We ran DFT (PBEsol) on rhombohedral ytterbium bismuth oxide YbBiO₂ (R3̄m, rhombohedral) and found that its volume is 16.8 Å³ per atom. We ran PET-MAD-S 1.6 (machine-learned potential) on Nb2VNi (Ama2) (-0.8% uniaxial strain along [010]) and found that its volume is 15.0 Å³ per atom. When hexagonal sodium ytterbium selenide NaYbSe₂ (P6₃/mmc, hexagonal) is calculated with DFT (r2SCAN), the volume is 25.0 Å³ per atom. As measured, NaYbSe2 (R-3m) has a volume of 24.67 Å³/atom (298 K, diffraction). When monoclinic C₆H₉N₃S₂ (P2₁, monoclinic) (at 1 GPa) is calculated with r2SCAN+D3(BJ), the volume is 10.2 Å³ per atom.